Simulation summary

Compound & Symmetry & System & Theory & Remark & Result & measured \\
\hline
Fe2 O6 Sr1 & P$\bar{3}$1m & - & LDA & not the ground state & largest spin moment on one atom 2.071 μB & - \\
zinc telluride (ZnTe) & - & -1.5% biaxial strain parallel to (001), zero out-of-plane strain & HSE06 & - & calculated band gap 2.39 eV & unstrained ZnTe (F-43m): band gap 2.39 eV (2 K) \\
ordered Mg$_{0.75}$Zn$_{1.25}$Ge & P$\bar{4}$3m & - & r2SCAN & doubtful: the cell and its end members may not have kept one structure & energy of mixing from Mg2Ge and Zn2Ge in the Fm-3m structure -12.45 meV/atom & - \\
cubic perovskite CsHgF$_3$ & Pm$\bar{3}$m & biaxially strained by -2.4% in the (111) plane & HSE06@PBE & - & calculated smallest direct gap 4.990 eV & - \\
SnSi3 & Cm & -1.5% biaxial strain in the (001) plane & HSE06 & - & longest distance from Sn to its first shell of neighbours 2.592 Å; strain normal to the (001) plane 0.979 % & - \\
Ag1 Nb1 & P4/nmm & - & revTPSS & - & density of states within about 0.2 eV of the Fermi level 0.753 states/eV per atom & - \\
K2 Se4 Tl1 V1 & I$\bar{4}$2m & uniaxial strain ε = -1% along [001] & PET-OMat-S+D3(BJ) (machine-learned potential) & - & energy relative to the unstrained cell 0.521 meV/atom; uniaxial stress, positive in tension -0.555 GPa & - \\
Au3 Ir1 & Pm$\bar{3}$m & - & r2SCAN & - & volume 16.6 Å³/atom & - \\
C1 Ge4 Si5 & I$\bar{4}$m2 & under +3.6% shear between [110] and [001] & r2SCAN & - & mean distance to the nearest neighbour 2.263 Å; shortest distance from Si to its first shell of neighbours 2.081 Å; longest distance from Si to its first shell of neighbours 2.370 Å & - \\
Fe1 Ti1 & Cmmm & using the MnFe cell parameters & r2SCAN & doubtful: it relaxed to a cell whose proportions differ from the given one's by over 8% & net magnetic moment 0.45 μB/atom & - \\
Cd1 Hf1 Zn1 & I4mm & - & PBEsol & - & elastic constant C13 76.66 GPa; elastic constant C33 138.7 GPa; elastic constant C44 70.10 GPa; Drude plasma energy (mean over directions) 5.102 eV; Drude plasma energy (in the basal plane) 5.721 eV; Drude plasma energy (along c) 3.553 eV & - \\
Ce1 H1 S1 & P6$_3$/mmc & - & PET-OMat-S (machine-learned potential) & - & formation energy -1.48 eV/atom & - \\
As3 Ga7 P4 & R3m & - & HSE06 & doubtful: it includes the strain energy of another functional's geometry & formation energy -0.49 eV/atom & - \\
Al5 Cu1 & C2/m & - & rev-vdW-DF2 & - & density of states within about 0.4 eV of the Fermi level 0.381 states/eV per atom & - \\
Cd1 Te7 Zn6 & R3m & - & PBEsol & - & volume 28.8 Å³/atom & - \\
In3AlAs3Sb & Pmm2 & - & HSE06 & - & transverse speed of sound in a polycrystal 2.420 km/s; elastic Debye temperature 262.8 K & - \\
Cd1 Pb3 S3 Se1 & R3m & - & HSE06 & - & density 7.393 g/cm³; mean distance to the nearest neighbour 2.915 Å; lattice constant a 4.162 Å; lattice constant c 40.83 Å; mean distance from the Cd site to its 6 nearest neighbours 2.798 Å & - \\
K3Ag3P2 & R-3m & - & MACE-MPA-0 (machine-learned potential) & - & formation energy -0.32 eV/atom & - \\
Al1 Ga1 Mg1 S2 Se1 Te1 & P1 & biaxially strained by +1.6% in the (001) plane & PBEsol & without LO-TO splitting & highest zone-center phonon frequency 431 cm-1 & - \\
Ca1 Fe2 Si2 & Fmmm & - & LDA & - & density of states within about 0.4 eV of the Fermi level 0.866 states/eV per atom; spin polarisation near the Fermi level -40.87 %; largest spin moment on one atom 0.804 μB & - \\
Al1 In4 N4 Sb1 & R3m & - & HSE06 & - & calculated band gap 0.00 eV & - \\
As2 K3 Na2 Rb1 & P3m1 & - & HSE06 & - & calculated band gap 0.68 eV & - \\
O6 Sb1 Sc1 Zn2 & R3 & uniaxial strain ε = +2.4% along [0001] & HSE06 & - & calculated band gap 4.41 eV & - \\
S1 Se2 Sn1 Te1 Zn3 & Cm & - & TPSSh & - & calculated band gap 1.46 eV & - \\
Ir1 Mo1 Pt1 & I4mm & - & PET-OMAD-S (machine-learned potential) & - & formation energy -0.26 eV/atom & - \\
NiAs-type titanium arsenide & - & at 2 GPa & HSE06 & - & volume 17.1 Å³/atom & - \\
LaIrPoO6 & P312 & - & MGGAC & - & calculated smallest direct gap 0.962 eV & - \\
Al5 Ga2 P7 & Imm2 & - & PBEsol & - & static dielectric constant 11.1 & - \\
C3Si5 & I-42m & - & HSE06 & - & calculated band gap 0.86 eV & - \\
wurtzite boron nitride & - & uniaxial strain ε = -1.2% along [1$\bar{1}$00] & r2SCAN & - & mean transverse strain 0.113 % & - \\
Al4 Mo1 Pt2 Ti1 & Pmmm & - & HSE06 & - & formation energy -0.68 eV/atom & - \\
I2 Na1 Tl1 & R3m & - & PET-MAD-S 1.6 (machine-learned potential) & - & lowest optical phonon at the zone centre (negative if imaginary) 43.31 cm⁻¹ & - \\